DFT results

At the r2SCAN+rVV10 level, SnGeOF2 (C2/m) (at 300 K) shows a lattice thermal conductivity of 1.4 W/(m K), an isotopically pure lattice thermal conductivity of 1.4 W/(m K), a lattice thermal conductivity in 100 nm grains of 1.1 W/(m K), a lattice thermal diffusivity of 0.65 mm²/s, an isochoric heat capacity of 2.12 MJ/(m³ K) and a heat capacity weighted anharmonic linewidth percent of frequency of 5.8.
According to r2SCAN, iridium disulfide (IrS2) (Pnma, no. 62) has a formation energy of -0.5 eV/atom. When it is measured, the formation enthalpy is -34.6 kcal/mol (298 K).
According to r2SCAN, Sr2BiInO6 (P21/c) (at 600 K) has a lattice thermal conductivity within one 100 nm grain (a) of 1.7 W/(m K), a lattice thermal conductivity within one 100 nm grain (b) of 1.6 W/(m K) and a lattice thermal conductivity within one 100 nm grain (c) of 1.7 W/(m K).
According to HSE06 + spin-orbit coupling, tetragonal AuCsBr3 perovskite has a undoped Seebeck coefficient (600 K) of 1 μV/K and a undoped Seebeck coefficient (900 K) of 3 μV/K.
At the HSE06 + spin-orbit coupling level, electrons in SrAl2Si2O8 (P-3c1) shows a Seebeck coefficient at 300 K (doping 1e+18 per cm³) of -397 μV/K, a Seebeck coefficient at 300 K (doping 1e+19 per cm³) of -207 μV/K and a Seebeck coefficient at 300 K (doping 1e+20 per cm³) of -69 μV/K.
At the r2SCAN level, SnSi2As4 (P-42m, no. 111) shows a rms displacement along one axis at 298 K (Sn) of 0.096 Å, a rms displacement along one axis at 298 K (Si) of 0.097 Å and a rms displacement along one axis at 298 K (As) of 0.100 Å.
At the r2SCAN level, NaZn4As3 (R-3m) shows a calculated least direct gap of 0.46 eV.
According to r2SCAN, B2 NiMn (Pm-3m, no. 221) has a zero point swelling of 0.48 % of volume, a volume at 300 K of 12.59 Å³/atom, a density at 300 K of 7.49 g/cm³, a static bulk modulus of 152 GPa, a bulk modulus at 0 K of 150 GPa and a bulk modulus at 300 K of 147 GPa. In experiments on NiMn (Pm-3m), the volume is 13.23 Å³/atom (diffraction).